{"formula": "Ag2CdGeS4", "sg": "Pmn21", "xc": "r²SCAN with spin–orbit coupling", "SOC-corrected r2SCAN band gap [eV]": 1.07, "observed": "Ag2CdGeS4 (Pna21): band gap = 2.32 eV (UV/vis/NIR diffuse reflectance)"}
{"formula": "Na2CoCuH6", "sg": "P-3m1", "xc": "r²SCAN with spin–orbit coupling", "SOC-corrected r2SCAN band gap [eV]": 0.89}
{"formula": "RbK2Ag3Bi2", "sg": "R-3m", "xc": "r²SCAN with spin–orbit coupling", "SOC-corrected r2SCAN band gap [eV]": 0.93}
{"formula": "C7H9N", "sg": "Fdd2", "xc": "r²SCAN with spin–orbit coupling", "SOC-corrected r2SCAN band gap [eV]": 4.21}
{"formula": "KNaWS4", "sg": "P2_1/m", "xc": "r²SCAN with spin–orbit coupling", "SOC-corrected r2SCAN band gap [eV]": 1.99}
{"formula": "HfZrPd2Sn2", "sg": "Pm", "xc": "r²SCAN with spin–orbit coupling", "SOC-corrected r2SCAN band gap [eV]": 0.49}
{"formula": "C4H4F3LiO6S", "sg": "P2_1/c", "xc": "r²SCAN with spin–orbit coupling", "SOC-corrected r2SCAN band gap [eV]": 6.84}
{"formula": "K2SrCl4", "sg": "Pbam", "xc": "r²SCAN with spin–orbit coupling", "SOC-corrected r2SCAN band gap [eV]": 5.85}
{"formula": "Cs3BaCd2Cl9", "sg": "P-3m1", "xc": "r²SCAN with spin–orbit coupling", "SOC-corrected r2SCAN band gap [eV]": 3.91}
{"formula": "BaScO(AsO4)", "sg": "C2/c", "xc": "r²SCAN with spin–orbit coupling", "SOC-corrected r2SCAN band gap [eV]": 3.62}
{"formula": "CsRb3Ag2P2", "sg": "Pm", "xc": "r²SCAN with spin–orbit coupling", "SOC-corrected r2SCAN band gap [eV]": 1.31}
{"formula": "ordered BaBr1.5Cl0.5", "sg": "P-4m2", "xc": "r²SCAN with spin–orbit coupling", "SOC-corrected r2SCAN band gap [eV]": 5.25}